rhombohedral SnZn2GeO6 (space group R3) was studied in MACE-MPA-0 (machine-learned potential), where its atomic volume equals 10.8 A^3/atom. Pb3HgSe4 (space group R-3m) was studied in DFT (PBE), where its effective mass of electrons equals 0.20 mₑ. trigonal Nb5ZrCN5 (space group P3m1) was studied in TPSS, where its calculated E_gap equals 0.00 eV. Within hybrid DFT (HSE06), tetragonal SnSi3 (space group P-4m2) (biaxially strained by +2% in the (110) plane, cell otherwise fixed) is found to have a calculated smallest valence-to-conduction band gap at the same k-point of 1.039 eV. rhombohedral LiBS2 (space group R3m) was studied in MACE-MPA-0 (machine-learned potential), where its atomic volume equals 15.1 A^3/atom. monoclinic Zn2MgO3 (space group Cm) (uniaxial strain ∥ [100]: +0.8%) was studied in DFT (LDA), where its effective mass of electrons equals 0.21 mₑ. orthorhombic PdS2 was studied in optB88-vdW, where its formation energy from the elements equals -0.40 eV per atom. Experimentally, PdS2 (Pbca) has a formation enthalpy of -78.21 kJ/mol, or -0.2702 eV/atom (298 K, experimental value quoted from the compilation of Kubaschewski et al.). orthorhombic TiBaO3 (space group Amm2) was studied in DFT (PBE), where its unit-cell parameter a equals 3.982 Å, its b-axis lattice constant equals 5.808 Å, its lattice constant c equals 5.860 Å, its density equals 5.715 g cm⁻³, its average nearest-neighbour interatomic distance equals 2.069 Å and its shortest distance between titanium and a neighbouring atom equals 1.849 Å. Experiment gives it a = 3.984, b = 5.674, c = 5.692 Å (diffraction, on the paper's own axes). Experiment gives TiBaO3 (HT phase) a density of 6.1 g/cm³. Within PET-MAD-S 1.6 (machine-learned potential), cubic AuYNa2F6 (space group Fm-3m) is found to have a frequency of the lowest Γ-point optical mode (negative values denote imaginary frequencies) of -139.8 cm⁻¹. Within DFT (r2SCAN), trigonal HfZr2O6 (space group P-3m1) (keeping the Zr2TiO6 lattice) is found to have a calculated E_gap of 4.10 eV. YAlN2 (space group R-3m) was studied in DFT (PBE), where its static dielectric constant ε0 equals 36.9. hexagonal ReNbTe4 (space group P-6m2) was studied in rev-vdW-DF2, where its density of states within about 0.2 eV of the Fermi energy equals 0.820 states/eV per atom. trigonal GaIn2P2As (space group P3m1) was studied in DFT (PBEsol), where its formation energy from the elements equals -0.22 eV per atom. tetragonal Ag2NaPS4 (space group P-42c) was studied in PBE+D4, where its E − E(I-42m ordering) equals 51.70 meV/atom. orthorhombic CrGd2SbO7 (space group Imma) was studied in PBE+U, where its unit-cell parameter a equals 7.330 Å, its b-axis lattice constant equals 7.398 Å and its lattice constant c equals 10.36 Å. AgS (space group I41/acd) was studied in RPBE, where its calculated E_gap equals 0.00 eV. Within DFT (PBEsol), monoclinic GaIn2BN4 (space group Pm) is found to have a unit-cell parameter a of 5.101 Å, a b-axis lattice constant of 3.199 Å, a lattice constant c of 5.705 Å, a density of 6.534 g cm⁻³, an average nearest-neighbour interatomic distance of 1.807 Å and a conventional unit cell angle β of 90.73 °. rhombohedral ZnCdAsI (space group R3m) was studied in DFT (PBEsol), where its frequency of the lowest Γ-point optical mode (negative values denote imaginary frequencies) equals 36.52 cm⁻¹. Within DFT (PBEsol), LiInSe2 (space group Pna21) (-1% biaxial strain in the (010) plane) is found to have a first-shell In bond distance (max.) of 2.592 Å and a lattice strain perpendicular to the (010) planes of 1.082 %. monoclinic K6Si2O7 (space group P21/c) (uniaxial strain ∥ [010]: +0.8%) was studied in DFT (LDA) (remark: doubtful), where its hole effective mass mh* harmonically averaged over directions equals 8.001 mₑ. rocksalt HfN ((001)-plane biaxial strain: +1.5%) was studied in MACE-MPA-0 (machine-learned potential), where its frequency of the lowest Γ-point optical mode (negative values denote imaginary frequencies) equals 371.8 cm⁻¹. Within DFT (LDA), rhombohedral In2SeS (space group R3m) is found to have a frequency of the lowest Γ-point optical mode (negative values denote imaginary frequencies) of 43.61 cm⁻¹. Within DFT (PBE), orthorhombic Al3CoNbTi (space group Amm2) is found to have a magnetic moment of 0.14 μB per atom. Within DFT (PBE), KBBF (Be2KBO3F2) is found to have a density of 2.285 g cm⁻³, an average nearest-neighbour interatomic distance of 1.612 Å, a unit-cell parameter a of 4.459 Å, a lattice constant c of 19.49 Å and a mean bond length between the K site and its 6 nearest neighbours of 2.809 Å. In experiments on it, the density is 2.4 g/cm³ (single crystal) and a = 4.429 Å (R32 layered structure, 300 K, synchrotron powder XRD).